VTlO3 [Pbcm], (010) surface, 21.9 Å film by HSEsol -> computed smallest direct gap 3.838 eV
InAlN2 [Pmc21], (010) surface, 5.8 Å film by PBEsol -> computed smallest direct gap 1.469 eV; vs experiment: Al0.5In0.5N (alloy, wurtzite, P63mc): optical gap 2.56 eV (film, sputtered on sapphire, degenerate n-type 10^20-10^21 cm-3, Burstein-Moss shifted)
KF [Fm-3m], (001) surface, 10.8 Å film by PBE -> computed smallest direct gap 5.151 eV; vs experiment: bulk KF (rock-salt, Fm-3m): band gap 11.0 eV (approximate)
tetragonal VLaO4, (110) surface, 7.9 Å film by HSE06 -> computed smallest direct gap 4.370 eV
BiSbSeTe2 [C2/m], sheet, 3 layers by HSE06@PBE -> computed smallest direct gap 0.527 eV
GaIn2As2Sb [P3m1], (11-20) surface, 4.3 Å film by WC -> computed smallest direct gap 1.653 eV
Sb2SeTe2 [R3m] by rev-vdW-DF2 -> computed smallest direct gap 0.228 eV; vs experiment: Sb2SeTe2 (alloy, R-3m): band gap 0.42 eV (98 K, FTIR)
rutile HfO2 [P42/mnm], (001) surface, 8.1 Å film by revPBE -> computed smallest direct gap 3.350 eV; vs experiment: bulk HfO2 (monoclinic, P21/c): smallest direct gap 5.61 eV (powder, 300 K, diffuse reflectance)
wurtzite ZnSe [P63mc], (10-10) surface, 10.4 Å film by HSE06@PBE -> computed smallest direct gap 2.713 eV; vs experiment: bulk ZnSe (wurtzite, P63mc): band gap 2.8 eV (300 K, direct)
KLaPdO3 [C2/m], (100) surface, 6.5 Å film by PBE -> computed smallest direct gap 0.617 eV
AlB3P4 [C2/m], sheet, 2 layers by r2SCAN -> computed smallest direct gap 0.490 eV
InTe [P63/mmc], 2D slab, 1 layer by HSE06 -> computed smallest direct gap 2.389 eV; vs experiment: InTe (P63/mmc): band gap 2.1 eV (film, 1 layer, scanning tunnelling spectroscopy)